Ba(VO)2(PO4)2 (P21/c): theory against experiment

Volume
- measured: 13.01 Å³/atom (diffraction)
- calculated, r2SCAN+U: 13.07 Å³/atom